Simulation summary

With DFT-r2SCAN, we obtain for HfFe5 in F-43m a lattice constant a of 6.839 Å.
With revM11, we obtain for cubic cadmium peroxide in Pa3̄ a calculated widest gap near the Fermi level of 9.030 eV and a calculated gap between filled and empty levels of 9.030 eV.
With DFT-HSE06, we obtain for MgHg2SeTe2 in Cm a calculated smallest direct gap of 0.811 eV.
Calculations on paratellurite (tellurium dioxide) with mBJ yield a calculated widest gap near the Fermi level of 3.813 eV and a calculated gap between filled and empty levels of 3.813 eV. Experimentally, TeO2 (P41212) has a band gap of 3.69 eV (powder, 295 K, diffuse reflectance).
Calculations on ZnAl in P4/nmm with WC (remark: doubtful) yield a density of states within about 0.4 eV of the Fermi level of 0.337 states/eV per atom.
Calculations on the (101) surface of Mg3PtAu2 in P4/mmm (9.1 Å film) with DFT-PBEsol yield a work function of 3.9 eV.
With DFT-r2SCAN, we obtain for a neutral Ti vacancy in Ti2FeAl3 in P63/mmc (36-atom cell) (remark: doubtful) a density of states within about 0.4 eV of the Fermi level of 0.747 states/eV per atom, a spin polarisation near the Fermi level of 6.19 %, a net spin moment of the cell of 7.308 μB and a largest spin moment on one atom of 2.176 μB.
With DFT-HSE06, we obtain for a neutral gallium-on-scandium antisite defect in ScHf₂Ga₉ in P4/mmm (pure-element reservoirs, 48-atom supercell) (remark: doubtful: it includes the strain energy of another functional's geometry) a defect formation energy of 3.3 eV.
With TPSS, we obtain for AlGaGe2O7 in Cc (remark: doubtful: it includes the strain energy of another functional's geometry) an energy of formation of -2.0 eV/atom.
With DFT-r2SCAN, we obtain for the (001) surface of rock-salt cerium monoxide (9.8 Å thick film) a surface energy of 1.2 J/m2.
Calculations on CoCu₅Al₄ in C2/m with DFT-PBEsol yield an energy of formation of -0.2 eV/atom.
With DFT (LDA), we obtain for a neutral oxygen interstitial in In₅GaP₄As₂ in P3m1 (pure-element reservoirs, 36-atom supercell) (remark: doubtful: it includes the strain energy of another functional's geometry) a defect formation energy of -1.8 eV.
With DFT-r2SCAN, we obtain for the (100) surface of orthorhombic indium tungstate (13.5 Å thick film) an electron affinity of 4.0 eV.
Calculations on the (110) surface of Ba₄GeBr₄ in C2/m (13.5 Å thick film) with rev-vdW-DF2 yield an ionization energy of 3.1 eV.
With DFT-r2SCAN, we obtain for Lu substituting for W in D019 WIr3 in P63/mmc (1 in 6) a lattice constant a of 5.529 Å, a lattice constant c of 4.427 Å, a mean distance from the doped site to its 12 nearest neighbours of 2.801 Å and a change in volume per atom of 1.461 %.
Calculations on a molybdenum substitutional on magnesium in MgO₂ (magnesium peroxide) in Pa3̄ (1/16 substitution) with DFT-HSE06 yield a calculated widest gap near the Fermi level of 3.038 eV and a calculated gap between filled and empty levels of 2.264 eV. When MgO2 (Pa-3) is measured, the optical gap is 4.41 eV (nanostructure, UV-Vis absorption).
With r²SCAN+SOC, we obtain for ScZr₄N in P1̄ a density of states within about 0.4 eV of the Fermi level of 0.888 states/eV per atom.
With AM05, we obtain for Ba₄IrS₆ in R3̄c a volume of 27 Å³/atom.
Calculations on the neutral silicon self-interstitial in MoSiC₂ in R3m (pure-element reservoirs, 28-atom supercell) with revTPSS (remark: doubtful: it includes the strain energy of another functional's geometry) yield a defect formation energy of 0.1 eV.
With DFT-HSE06, we obtain for a neutral missing carbon atom (site 1 of 7) in Hf₃Ta₄C₇ in P1 (periodic cell with 42 atoms) a density of states within about 0.4 eV of the Fermi level of 0.195 states/eV per atom.
With DFT-HSE06, we obtain for the (010) surface of MnFe₅Co₂ in Cmm2 (3.9 Å thick film) a density of states within about 0.2 eV of the Fermi level of 0.318 states/eV per atom, a spin polarisation near the Fermi level of -30.15 % and a largest spin moment on one atom of 3.193 μB.
With DFT-HSE06, we obtain for the neutral tin self-interstitial in CuSnSbSe₃ in P2₁/m (periodic cell with 24 atoms) a calculated widest gap near the Fermi level of 0.271 eV and a calculated gap between filled and empty levels of 0.000 eV.
Calculations on the (112̄0) surface of Zr₂NiP₂ in P6₃/mmc (5.6 Å thick film) with DFT-r2SCAN yield a work function of 4.0 eV.
Calculations on InPS₂Se₂ in C2 with DFT-HSE06 yield a calculated smallest direct gap of 2.964 eV.